Calculated properties

Calculations on AlB$_{5}$P$_{6}$ (Amm2, #38) (under 1 GPa) with r²SCAN yield a calculated energy gap of 0.00 eV.
Calculations on tetragonal BaTiO$_{3}$ with GGA-PBE yield a V/N of 13.5 Å3/atom. In experiments on BaTiO3 (P4mm), the volume is 12.85 Å³/atom (diffraction).
Calculations on Fe2Mn3 (I4/mmm) with GGA-PBE (remark: not the ground state) yield a density of states within about 0.2 eV of the Fermi energy of 1.229 states/eV per atom, a spin polarisation near the Fermi level of 49.16 % and a highest spin moment of any atom of 2.086 μB.
Calculations on Sn$_{2}$Te$_{3}$S (Cm, #8) ((010) biaxial strain, ε = -3%) with rev-vdW-DF2 yield a V/N of 28.7 Å3/atom.
With WC, we obtain for SiGe (I$\bar{4}$m2, #119) a density of states within about 0.2 eV of the Fermi energy of 0.371 states/eV per atom and an average Fermi velocity of 13.39 10⁵ m/s.
With WC, we obtain for HfTiVN3 (P3m1) (remark: doubtful) a density of states within about 0.2 eV of the Fermi energy of 0.485 states/eV per atom.
Calculations on TiWO$_{5}$ (I4mm, #107) (under 6 GPa) with GGA-PBE yield an a of 5.134 Å, a unit-cell edge length c of 8.969 Å, a calculated density of 4.379 g/cm^3, an average distance from each atom to its closest neighbor of 1.834 Å, a shortest center-to-vertex distance in the Ti coordination polyhedron of 1.839 Å and a maximum distance from Ti to its first-shell neighbors of 1.875 Å.
With GLLB-SC, we obtain for HfZrSn$_{2}$S$_{8}$ (P3m1, #156) a hole effective mass (harmonic mean over directions) of 0.921 m0.
With PET-OMat-S (machine-learned potential), we obtain for HfTiSi$_{2}$ (Pmc2$_{1}$, #26) (+4.5% (001) biaxial strain, out-of-plane dimension fixed) a total energy per atom referenced to zero strain of 64.50 meV per atom and a mean biaxial stress (tension positive) of 12.99 GPa.
With DFT-LDA, we obtain for Sc$_{3}$RuIr$_{2}$P$_{3}$ (Amm2, #38) ((010) biaxial strain, ε = +1%) a calculated energy gap of 0.00 eV.
With GGA-PBEsol, we obtain for ScInN$_{2}$ (C2/m, #12) ((001) biaxial strain, ε = +3%) a hole effective mass (harmonic mean over directions) of 0.559 m0 and a mean biaxial stress (tension positive) of 8.607 GPa.
With GGA-PBEsol, we obtain for Fe2GaP (P21) (+3% biaxial strain in the (001) plane) a density of states within about 0.2 eV of the Fermi energy of 0.747 states/eV per atom, a spin polarisation near the Fermi level of -63.11 %, a highest spin moment of any atom of 1.119 μB, a total energy per atom referenced to zero strain of 15.07 meV per atom and a mean biaxial stress (tension positive) of 7.072 GPa.
With PET-OMat-S (machine-learned potential), we obtain for Pb$_{2}$Zn$_{2}$SSe$_{3}$ (Pm, #6) (remark: without LO-TO splitting) a highest-frequency Γ mode without LO–TO splitting of 245 cm-1.
With r²SCAN, we obtain for W3Mo5N8 (Pmm2) (Pmm2 order with 44% unlike pairs) a ΔH$_{f}$ of -0.41 eV/atom.
Calculations on Mn$_{3}$Fe$_{2}$SiC (Cmcm, #63) with GGA-PBE yield a highest spin moment of any atom of 2.440 μB.
Calculations on Al$_{2}$PAs (Pmn2$_{1}$, #31) with GFN1-xTB (tight binding) yield a bulk modulus B of 69 GPa.
Calculations on alpha-GeTe (R3m) (-1.5% biaxial strain in the (11-20) plane, other dimensions held) with SevenNet-0 (machine-learned potential) yield a wavenumber of the lowest-lying optical phonon at the Brillouin zone centre (negative if imaginary) of 75.16 cm-1.
Calculations on WN (P6$_{3}$mc, #186) with GGA-PBEsol yield a density of states within about 0.2 eV of the Fermi energy of 0.673 states/eV per atom, an average Fermi velocity of 3.993 10⁵ m/s, a G$_{VRH}$ of 73.93 GPa, an E$_{VRH}$ of 206.0 GPa, a C11 of 376.9 GPa and a C12 of 257.7 GPa. When WN (phase not stated) is measured, the Young's modulus is 390 GPa (single crystal).
Calculations on Y$_{3}$Sc$_{2}$BN$_{6}$ (P2/m, #10) with r²SCAN yield a hole effective mass (harmonic mean over directions) of 0.346 m0.
With GGA-PBEsol, we obtain for Ti$_{2}$ZnSn (Pmmm, #47) (under 4.5 GPa) a maximum distance from Ti to its first-shell neighbors of 2.972 Å and a volumetric strain of -3.470 %.
With r2SCAN+SOC, we obtain for InAlC (F$\bar{4}$3m, #216) a V/N of 16.4 Å3/atom.
With GGA-PBE, we obtain for MoCrSb$_{4}$ (P2, #3) ((010) biaxial strain, ε = -2%) an a of 6.027 Å, a unit-cell parameter b of 3.349 Å, a unit-cell edge length c of 6.867 Å, a calculated density of 7.608 g/cm^3, an average distance from each atom to its closest neighbor of 2.692 Å and a shortest center-to-vertex distance in the Cr coordination polyhedron of 2.684 Å.
Calculations on a 2D slab of PbI$_{2}$ with PET-OMAD-S (machine-learned potential) (remark: without LO-TO splitting) yield a highest-frequency Γ mode without LO–TO splitting of 114 cm-1.
With MACE-MPA-0 (machine-learned potential), we obtain for LaScTa2Se8 (Cm, No. 8) a bulk modulus B of 35 GPa.